Computed values

When HfGe2Si3N8 (Pm) is calculated with PBEsol, the lattice parameter a is 7.826 Å, the b is 3.045 Å, the lattice constant c is 7.835 Å, the density is 5.153 g/cm3, the mean distance to the closest neighbouring atom is 1.779 Å and the conventional unit cell angle β is 116.2 deg.
When As2 P4 Pb1 Sn2 Zn3 (I212121, no. 24) is calculated with PET-MAD-S 1.6 (machine-learned potential), the enthalpy of formation is -0.21 eV/atom.
When Mg1 O6 Si2 Zn1 (Cm, no. 8) is calculated with LDA (remark: doubtful), the direction-averaged hole mass mh (harmonic mean) is 3.284 m_e.
When In1 N2 Sc1(1 1 0) surface (P4/mmm, no. 123) (slab thickness = 11.5 Å) is calculated with PBEsol (remark: doubtful: it includes the strain energy of another functional's geometry), the surface energy σ is 1.11 J/m2.
When Br1 P1 Ti1 (Pmmn, no. 59) is calculated with optB88-vdW, the density of states N(E) averaged over approximately EF ± 0.2 eV is 0.202 states/eV per atom.
We ran HSE06 on a Ga atom occupying a Si lattice site (Ga_{Si}) in a sheet of C1 O2 Si2 (substituted fraction x = 1/8) and found that its theoretical energy gap between occupied and unoccupied states is 0.000 eV.
When bulk Ag (Fm-3m) is measured, the band gap is 0 eV (a metal, no gap). When dhcp Ag(0001) surface (slab thickness = 16.3 Å) is calculated with rSCAN, the theoretical energy gap is 0.00 eV.
When anti-K2NiF4-type Ca4Bi2O(1 0 0) surface (slab thickness = 4.7 Å) is calculated with r2SCAN, the theoretical direct band gap is 0.868 eV.
In experiments on bulk Al2Cu (Al2Cu type, I4/mcm), the band gap is 0 eV (a metal, no gap). When θ-Al2Cu(1 0 0) surface (slab thickness = 15.2 Å) is calculated with r2SCAN, the theoretical energy gap is 0.00 eV.
When the (11-20) surface of CoFe (R-3m) (6.2 Å film) is calculated with PET-OMat-S (machine-learned potential), the surface energy σ is 2.45 J/m2.
When fergusonite YNbO4 is calculated with SevenNet-l3i5 (machine-learned potential), the enthalpy of formation is -3.09 eV/atom.
We ran PBE on NaLiCoAlO4 (Cm) and found that its theoretical energy gap is 1.18 eV.
We ran r2SCAN on Al5Ga3PAs7 (Cm) and found that its volume is 22.6 Å3/atom.
We ran PBE on Cd1 Mg4 Se5(11-20) surface (R3m, no. 160) (slab thickness = 4.3 Å) and found that its electron affinity (EA) is 3.49 eV.
When Ge4 Sn1 (Imm2, no. 44) is calculated with PET-MAD-S 1.6 (machine-learned potential), the enthalpy of formation is 0.03 eV/atom.
When Bi2Sb2S3Te3 (Cm) is calculated with PET-OMAD-S+D3(BJ) (machine-learned potential), the volume is 26.2 Å3/atom.
When an Al atom occupying a Si lattice site (Al_{Si}) in C2 Hf1 Si1 (R3m, no. 160) (substituted fraction x = 1/7) is calculated with r2SCAN, the ΔE_sub is 0.72 eV.
When Al3 As2 Ga2 P3(11-20) surface (R3m, no. 160) (slab thickness = 4.0 Å) is calculated with PET-MAD-S 1.6 (machine-learned potential), the surface energy σ is 0.70 J/m2.
We ran LDA on the (11-20) surface of NiCuAl3 (P3m1) (6.1 Å film) (remark: doubtful: it includes the strain energy of another functional's geometry) and found that its surface energy σ is 1.65 J/m2.
When Hf1 N1 Ti1(1 0 0) surface (Cmmm, no. 65) (slab thickness = 10.4 Å) is calculated with PBEsol, the density of states N(E) averaged over approximately EF ± 0.2 eV is 0.662 states/eV per atom.
When Co3 Fe3 Ni1 Pd2 (P31m, no. 157) is calculated with MACE-MPA-0 (machine-learned potential), the volume is 12.5 Å3/atom.
We ran PBE on a Ga atom occupying an Al lattice site (Ga_{Al}) in Al2 N5 Sc3 (R-3m, no. 166) (substituted fraction x = 1/8) (remark: doubtful: it includes the strain energy of another functional's geometry) and found that its ΔE_sub is 2.38 eV.
When C1 In2 S1(11-20) surface (P3m1, no. 156) (slab thickness = 7.6 Å) is calculated with HSE06+D4, the theoretical direct band gap is 1.212 eV.
When a neutral C monovacancy (V_{C}) (site 4 of 4) in C4 Ge1 Si5 (Cm, no. 8) (relative to the pure elements, supercell of 30 atoms) is calculated with r2SCAN, the formation enthalpy is 1.35 eV.